DFT results

Q: What does Boltzmann equation in r²SCAN give for CsSrBi (P4/nmm) (temperature: 300)?
A: The mean lattice thermal conductivity in r2SCAN at 300 K is 0.77 W/(m K), the lattice thermal conductivity in its worst direction at 300 K by the Boltzmann equation in r2SCAN is 0.49 W/(m K), the ratio of the best direction's lattice thermal conductivity to the worst's at 300 K by the Boltzmann equation in r2SCAN is 1.87, the mean width of the phonons, as a share of their frequency, at 300 K by the Boltzmann equation in r2SCAN is 4.10 % and the share of the lattice thermal conductivity that is tunnelling between modes at 300 K by the Boltzmann equation in r2SCAN is 5.88 %.

Task: estimate the HSE06 result for BeThO3 (Pm-3m).
Answer: formation energy -3.16 eV/atom

Q: What does r2SCAN give for Zr5TaN5H2 (R3m)?
A: The computed band gap is 0.00 eV.

Task: estimate the PBEsol result for ZrSn2O6 (P42/mnm).
Answer: magnetic moment 0.00 μB/atom

Task: estimate the r2SCAN result for Al20Si4P15 (Pmma).
Answer: bulk modulus 89 GPa

Task: estimate the HSE06, with r²SCAN's spin-orbit correction result for LaGeSbO6 (P312) (wavelength: 193, thickness: 1200, diameter: 40, bias: 3, gap: HSE06, bands: semilocal).
Answer: computed band gap in the photodiode 5.52 eV

Q: What does r²SCAN+rVV10 give for B1 TbSb?
A: The volume is 29.6 Å³/atom.
Measurements on it find a volume of 29.52 Å³/atom (diffraction).

Q: What does r²SCAN+rVV10 give for Sb8O8BrCl3F4 (P1)?
A: The volume is 19.2 Å³/atom.